Formula, Space group, System, Method, Remark, Result, expt.
Al5BN6, R3, -, TPSS, -, me* 0.35 m₀, -
GaZn2AgS4, "Pmn21, orthorhombic", -, PBE, doubtful: it includes the strain energy of another functional's geometry, E_form -0.6 eV atom⁻¹, -
Sb2AsPSe8, -, two-dimensional crystal, HSE06@PBE, -, theoretical bandgap 1.1 eV, -
PtCu2Al2, R3m, -, AM05, -, mean atomic volume 14 Å^3/atom, -
CdGeAs2 (cadmium germanium arsenide), "Aem2, orthorhombic", -, r2SCAN, doubtful: it includes the strain energy of another functional's geometry, configurational energy (I-42d ordering taken as zero) 35.21 meV per atom, -
δ-tantalum nitride, -, -, LAK, -, mean atomic volume 11 Å^3/atom, TaN (P6/mmm): volume = 11.31 Å³/atom (diffraction)
ZrSe2, -, sheet, PBE+rVV10L, -, theoretical bandgap 0.5 eV, -
ordered PbSe0.125Te0.875, "C2/m, monoclinic", -0.8% strain applied along the [010] axis, PBE, -, cell parameter a 30.33 Å; b-axis lattice constant 4.577 Å; c 8.006 Å; density ρ 7.885 g/cc; average nearest-neighbour interatomic distance 3.231 Å; minimum first-shell distance around Pb 3.156 Å, -